MnGeSiO6 [Pmn21] / r2SCAN+U / bulk elastic modulus: 271 GPa
Al8 Fe4 Y1 [I4/mmm, No. 139] / r2SCAN / bulk elastic modulus: 118 GPa
In13 P11 S3 [P3, No. 143] / r2SCAN / bulk elastic modulus: 52 GPa
Fe4 La3 Sn13 [Pm$\bar{3}$n, No. 223] / r2SCAN / bulk elastic modulus: 65 GPa
Ba1 Co2 N2 [I4/mcm, No. 140] / r2SCAN / bulk elastic modulus: 89 GPa
Al1 Be2 N1 O2 [Cmc2$_1$, No. 36] / r2SCAN / bulk elastic modulus: 200 GPa
O8 Os3 Ti1 [P2, No. 3] / PBEsol / bulk elastic modulus: 263 GPa
In3 Mo1 O6 [R3, No. 146] / r2SCAN+U / bulk elastic modulus: 182 GPa
Ba3Sr2(BO3)3Cl [C2221], no spin / r2SCAN / bulk elastic modulus: 70 GPa
Cu2 O4 Si1 [Fddd, No. 70] / r2SCAN+U / bulk elastic modulus: 108 GPa
SnS6 [P-1] / r2SCAN+rVV10 / bulk elastic modulus: 19 GPa
Ba4 Li1 Mn1 O12 W2 [P3m1, No. 156] / r2SCAN+U / bulk elastic modulus: 105 GPa
ordered Hf$_{0.5}$Zr$_{0.5}$Mn$_2$ [R3m, No. 160] / r2SCAN / bulk elastic modulus: 71 GPa
LiAl5S8 [F-43m] / r2SCAN / bulk elastic modulus: 83 GPa
B3 Ni1 Ti2 [R$\bar{3}$m, No. 166] / r2SCAN / bulk elastic modulus: 221 GPa
S8 V1 W1 [P1, No. 1] / r2SCAN+D4 / bulk elastic modulus: 25 GPa
zircon-type scandium vanadate / r2SCAN / bulk elastic modulus: 165 GPa; vs experiment: bulk modulus 178 GPa (zircon, 300 K, high-pressure powder XRD)
Hf3W2Tc4Zn [P4mm] / r2SCAN / bulk elastic modulus: 214 GPa
Ag3 K1 Se2 [C2/m, No. 12] / r2SCAN+rVV10 / bulk elastic modulus: 38 GPa
Mg1 Rh3 Y1 Zn1 [R3m, No. 160] / r2SCAN / bulk elastic modulus: 142 GPa
Ti3Ta2C4 [C2/m] / r2SCAN / bulk elastic modulus: 234 GPa
Be36 C30 Mg2 Ta8 V3 [P4/mmm, No. 123] / PBEsol / bulk elastic modulus: 227 GPa
Cd1 Te4 Ti2 [Fd$\bar{3}$m, No. 227] / r2SCAN / bulk elastic modulus: 52 GPa
LaAlO3 [P-1] / r2SCAN / bulk elastic modulus: 111 GPa; vs experiment: LaAlO3 (rhombohedral perovskite, R-3c): bulk modulus 177 GPa (XRD)